PBE+D3(BJ) gives a sheet of InGaSe2 (remark: without LO-TO splitting) a highest optical phonon frequency at Γ of 270 cm^-1.
PBE predicts that LuCu6Al6 in Immm, orthorhombic (+1.6% biaxial strain in the (001) plane) has a mean atomic volume of 14.9 Å3/atom.
PBE gives a 2D form of MoWTe4 (+0.75% biaxial strain in its plane) an E_vac − E_CBM of 3.60 eV.
RPBE+SOC gives TiSi3C4 in P3m1, trigonal a CBM effective mass of 0.99 mₑ.
Tersoff (force field) gives 21R-carborundum (+0.75% uniaxial strain along [1-100]) a mean atomic volume of 10.1 Å3/atom. In experiments on unstrained SiC (P3m1), the volume is 10.34 Å³/atom (diffraction).
r2SCAN predicts that periclase (magnesium monoxide) has a calculated energy gap of 5.73 eV. In experiments on MgO (Fm-3m), the band gap is 7.8 eV (direct).
rev-vdW-DF2 predicts that TiHfCN in I-4m2, tetragonal has an electronic density of states near the Fermi level (within about 0.2 eV) of 0.303 states/eV per atom.
PET-OMat-S (machine-learned potential) gives Fe11Ni in P-6m2, hexagonal a lowest Γ-point phonon frequency excluding acoustic modes (imaginary reported as negative) of 47.75 cm^-1.
PBEsol predicts that SrCaRu2O6 in P4/mmm, tetragonal has a largest local magnetic moment (spin contribution) of 1.226 μ_B.
RPBE predicts that willemite-II Si3N4 in I-43d (+2.4% uniaxial strain along [111]) (remark: doubtful) has a m_h* (harmonic average over directions) of 1.352 mₑ.
PBE+rVV10L predicts that TaNb3Bi4 in Pmm2 (at 6 GPa) has a mean atomic volume of 22.0 Å3/atom.
PET-OMAD-S (machine-learned potential) gives Hf8C3N3 in C2/m (+1% biaxial strain in the (001) plane) a strain energy E_s of 3.465 meV/atom and a mean biaxial stress (tension positive) of 4.021 GPa.
PBEsol predicts that CdMn3Se4 in P-3m1, trigonal (at 1.5 GPa) has a largest local magnetic moment (spin contribution) of 4.365 μ_B.
PBE gives NiAu2In3 in P3m1, trigonal (remark: doubtful: it includes the strain energy of another functional's geometry) a formation energy per atom of 0.04 eV atom⁻¹.
PET-MAD-S 1.6 (machine-learned potential) gives ScIn2AlN4 in P3m1, trigonal (on the lattice of ScIn2GaN4) a lowest Γ-point phonon frequency excluding acoustic modes (imaginary reported as negative) of 71.82 cm^-1.
B3LYP+D3(BJ)-ATM gives ScCu2InO4 in C2/m (-2.25% biaxial strain in the (001) plane) a calculated direct gap E_g,dir of 3.309 eV.
PET-OMAD-S (machine-learned potential) gives diindium monoxide in Pn-3m, cubic a mean atomic volume of 21.4 Å3/atom.
HSE06@PBE gives NaLiTaNbO6 in R3, rhombohedral a calculated energy gap of 5.05 eV.
LDA predicts that diantimony tritelluride in R-3m, rhombohedral (+3% biaxial strain in the (0001) plane) has a lowest Γ-point phonon frequency excluding acoustic modes (imaginary reported as negative) of 52.44 cm^-1.
r2SCAN predicts that AgCoSnO4 in Imma, orthorhombic has a largest local magnetic moment (spin contribution) of 0.000 μ_B.
r2SCAN gives Ti2Nb3N5 in C2/m, monoclinic a mean atomic volume of 10.2 Å3/atom.
PET-OMAD-S (machine-learned potential) predicts that ScAlN2 in C2/m, monoclinic has a mean atomic volume of 9.8 Å3/atom.
MACE-MPA-0 (machine-learned potential) gives CdZn2O3 in P3m1 (-1% biaxial strain in the (0001) plane) a strain energy E_s of 1.379 meV/atom and a mean biaxial stress (tension positive) of -1.611 GPa.
PET-OMat-S (machine-learned potential) gives Ba3SrSi8 in R32, rhombohedral a lowest Γ-point phonon frequency excluding acoustic modes (imaginary reported as negative) of 59.85 cm^-1.